Calculated properties

r2SCAN meta-GGA predicts that SnVO2 in C2/m (remark: the magnetic order is undecided) has a magnetic moment per atom of 0.5 μB per atom.
r2SCAN meta-GGA gives the (111) surface of Ba2BiTaO6 in C2/m an ionization energy of 5.6 eV.
r2SCAN meta-GGA gives the (0001) surface of Mg2Au3Ga in P-3m1 a surface energy σ of 0.8 J/m2.
the RPA on the volume (on r2SCAN's orbitals) predicts that Na$_{2}$CoO$_{3}$ (sodium cobalt oxide) in Cmc2$_{1}$ has a V$_{0}$ (RPA) of 14.31 Å³/atom.
r2SCAN meta-GGA predicts that Sr$_{2}$GaNbO$_{6}$ (strontium gallium niobium oxide) in I4/m has a calculated hydrostatic band-gap deformation potential (∂E$_{g}$/∂ ln V) of -3.36 eV, a hydrostatic pressure coefficient of E$_{g}$ of 19.0 meV per GPa and a calculated direct-gap volume deformation potential a$_{V}$ of -3.36 eV.
r2SCAN meta-GGA predicts that the (103) facet of MgBeS$_{2}$ (magnesium beryllium sulfide) in I$\bar{4}$2d has a surface energy σ of 0.8 J/m2.
r2SCAN meta-GGA gives Ni in Fm-3m a cell volume per atom of 11 Å³/atom. Experimentally, it has a volume of 10.94 Å³/atom (293 K, diffraction).
r2SCAN+rVV10 predicts that STe$_{2}$Zn$_{3}$ in P3m1 has a cell volume per atom of 25 Å³/atom.
HSE06 hybrid DFT predicts that BaSrSi4O4N4 in P1 has a formation enthalpy of -2.2 eV atom⁻¹.
r2SCAN meta-GGA predicts that TaVGa intermetallic in Cmcm has a cell volume per atom of 15 Å³/atom.
diffusion Monte Carlo on cohesion (with LDA's fixed nodes, against r2SCAN) gives clinokurchatovite (B$_{2}$CaMgO$_{5}$) a ΔE$_{coh}$ (DMC − DFT) of -0.06 eV atom⁻¹.
r2SCAN meta-GGA gives Mn$_{3}$B (manganese boride) in Pnma a formation enthalpy of -0.2 eV atom⁻¹.
r2SCAN meta-GGA gives the (210) facet of Fe$_{8}$Al intermetallic in I4/mmm a surface energy σ of 2.4 J/m2.
r2SCAN meta-GGA predicts that Sc$_{3}$Ni$_{6}$Ge$_{2}$ (scandium nickel germanide) in Im$\bar{3}$m has a formation enthalpy of -0.6 eV atom⁻¹.
r2SCAN+U gives CsNiInF$_{6}$ (cesium nickel indium fluoride) in Imma a magnetic moment per atom of 0.0 μB per atom.
r2SCAN meta-GGA gives LaPu2O6 in Immm a max. atomic moment of 3.29 μB, a spontaneous magnetization of 0.00 T, a magnitude of the spin polarization at the Fermi level of 0.00 % and a lowest energy among non-FM spin configurations, referenced to FM of -7 meV per magnetic atom.
r2SCAN+U gives lammerite-beta (As$_{2}$Cu$_{3}$O$_{8}$) a bulk elastic modulus of 97 GPa.
HSE06 hybrid DFT gives CaO$_{6}$SiTe in P312 a frequency of the most intense Raman mode above 50 cm⁻¹ calculated with HSE06 of 765 cm-1, a Raman scattering efficiency of the strongest peak above 50 cm⁻¹ (HSE06) of 236.9 10⁻⁹ per cm and steradian, a HSE06-calculated total Raman efficiency S$_{tot}$ for shifts above 50 cm⁻¹ without LO lines of 312.3 10⁻⁹ per cm and steradian, an integrated intensity of the strongest Raman mode normalized to the total spectral area, calculated with HSE06 of 76 % and a highest Γ-point phonon frequency without LO–TO splitting (HSE06) of 769 cm-1.
r2SCAN meta-GGA predicts that Bi$_{2}$O$_{7}$Pt$_{2}$ pyrochlore has a cell volume per atom of 13 Å³/atom. In the lab, Bi2O7Pt2 (Fd-3m) shows a volume of 12.68 Å³/atom (diffraction).
r2SCAN meta-GGA predicts that MoZn$_{7}$ intermetallic in Fm$\bar{3}$m has a volumetric mass density of 8.02 g/cm³, a decomposition energy ΔE$_{d}$ (compound minus competing phases) of 23 meV atom⁻¹, a cohesive energy of 2.00 eV atom⁻¹ and a density of states at the Fermi energy of 0.27 per eV per atom.
r2SCAN meta-GGA predicts that AlCdSbSe in R3m has a shear modulus G of 24 GPa and a Young's modulus E of 62 GPa.
r2SCAN+U gives CoRh$_{2}$O$_{4}$ (cobalt rhodium oxide) in Fd$\bar{3}$m a volumetric mass density of 7.04 g/cm³ and a decomposition energy ΔE$_{d}$ (compound minus competing phases) of -44 meV atom⁻¹.
r2SCAN meta-GGA predicts that CuInSiS4 in I-4 has a volumetric mass density of 3.64 g/cm³, a decomposition energy ΔE$_{d}$ (compound minus competing phases) of -7 meV atom⁻¹ and a cohesive energy of 3.95 eV atom⁻¹.
r2SCAN+rVV10 predicts that beta-V2O5 in P21/m has a bulk elastic modulus of 66 GPa. In the lab, V2O5 (Pmmn) shows a bulk modulus of 50 GPa.
r2SCAN meta-GGA predicts that Mg$_{3}$Cu$_{3}$Ga$_{8}$ intermetallic in Immm has a volumetric mass density of 5.98 g/cm³, a decomposition energy ΔE$_{d}$ (compound minus competing phases) of 31 meV atom⁻¹, a cohesive energy of 2.95 eV atom⁻¹ and a density of states at the Fermi energy of 0.20 per eV per atom.
r2SCAN+rVV10 predicts that monoclinic As$_{2}$Zn has a cell volume per atom of 23 Å³/atom. Experiment gives it a volume of 23.29 Å³/atom (diffraction).
DFT-LDA gives Ca4Al2Si2O11 in C2 (compare: mixture) a volume V calculated within the local density approximation (LDA) of 10.37 Å³/atom and a LDA formation energy of -3.407 eV atom⁻¹.
r2SCAN+rVV10 gives Be$_{4}$SeTe$_{3}$ in I$\bar{4}$2m a cell volume per atom of 21 Å³/atom.
G0W0 with the Bethe-Salpeter equation (from r2SCAN) predicts that BC$_{4}$LiN$_{4}$ in P$\bar{4}$3m has an energy of the lowest-lying direct excitonic state at the G₀W₀+BSE level of 7.06 eV and a calculated binding energy of the exciton associated with the optical gap of 3.94 eV.
r2SCAN meta-GGA gives the (12-30) surface of Er3Co2Ga4 in P-6 a surface energy σ of 1.5 J/m2.
r2SCAN meta-GGA predicts that ThZr$_{2}$Co$_{9}$ intermetallic in R$\bar{3}$m has a volumetric mass density of 9.35 g/cm³, a decomposition energy ΔE$_{d}$ (compound minus competing phases) of 46 meV atom⁻¹, a cohesive energy of 5.13 eV atom⁻¹ and a density of states at the Fermi energy of 1.03 per eV per atom.
diffusion Monte Carlo on cohesion (with LDA's fixed nodes, against r2SCAN+rVV10) gives Al$_{2}$SeSi in I$\bar{4}$2d a ΔE$_{coh}$ (DMC − DFT) of -0.15 eV atom⁻¹.